compound	space group	system	theory	remark	V/N [A^3/atom]	measured
ZrIrCu	Cmcm	-	hybrid DFT (HSE06)	-	16	-
half-Heusler VNiSb	-	under 2.5 GPa	DFT (PBEsol)	-	16	-
Ag2Au	I4/mmm	+1% (001) biaxial strain	SCAN	-	17	-
Ag2GeS2Te	Cmc21	-	hybrid DFT (HSE06)	-	26	-
Sc4S	R-3m	-	hybrid DFT (HSE06)	-	23	-
KGaH4	F-43m	-	DFT (PBEsol)	-	15	KGaH4 (Pnma): volume 15.26 Å³/atom (diffraction)
K2InBiI4Br2	P1	-	DFT (PBEsol)	-	43	-
Rb2NaZrOF5	I4mm	-	DFT (PBEsol)	-	17	-
In3AlPNSb2	Pm	-	MACE-MPA-0 (machine-learned potential)	-	25	-
Ta2NbWGe2Si6	I4mm	-	BEEF-vdW	-	15	-
scheelite-type LuVO4	-	under 10 GPa	SevenNet-l3i5 (machine-learned potential)	-	11	LuVO4 (I41/amd) at ambient pressure: volume 12.80 Å³/atom (298 K, diffraction)
Zr2ScPt3Pd3In3	Imm2	-	DFT (PBEsol)	-	17	-
SiH	R-3m	-	DFT (LDA)	-	15	SiH (P-3m1): volume 17.15 Å³/atom (diffraction)
WAlS3O	P-1	-	DFT (PBEsol)	-	17	-
Sn2Ge5C	Cmm2	+1.6% (100) biaxial strain	hybrid DFT (HSE06)	-	23	-
TiV2RuN4	P-3m1	-	hybrid DFT (HSE06)	-	9	-
Mg3AuN	Pm-3m	-	hybrid DFT (HSE06)	-	15	-
CaFe3ZnAl	P2/m	-	DFT (PBEsol)	-	15	-
GeSi3	P-6m2	-	r²SCAN+rVV10	-	21	-
In2Al2PAs3	Pmm2	-	hybrid DFT (HSE06)	-	25	-
In6PSb3As2	C2	-	DFT (r2SCAN)	-	31	-
TaB4	P63/mmc	-	DFT (PBEsol)	-	9	-
BaCo2B2	I4/mmm	-	MACE-MPA-0 (machine-learned potential)	-	16	-
Rb2Au2SeTe	Amm2	-	r²SCANh+SOC	-	36	-
CsKBrI	R3m	+2% [0001] uniaxial strain	DFT (PBEsol)	-	45	-
Sr2RuN2	I4/mmm	-	DFT (r2SCAN)	-	19	-
MoSnS2Te2	C2	-	DFT (PBEsol)	doubtful: it relaxed to a cell whose proportions differ from the given one's by over 8%	34	-
MgGeAs2	I-42d	-	hybrid DFT (HSE06)	-	25	-
HfSnPtSe6	R3	+1.2% (0001) biaxial strain	PET-OMat-S+D3(BJ) (machine-learned potential)	-	24	-
HfGe2	P6222	-	DFT (PBEsol)	-	17	HfGe2 (Cmcm): volume 18.03 Å³/atom (diffraction)
Ba3Lu4O9	R3	-	DFT (r2SCAN)	-	16	volume 16.24 Å³/atom (diffraction)
Cu10AgAu	C2/m	-	N12	-	13	-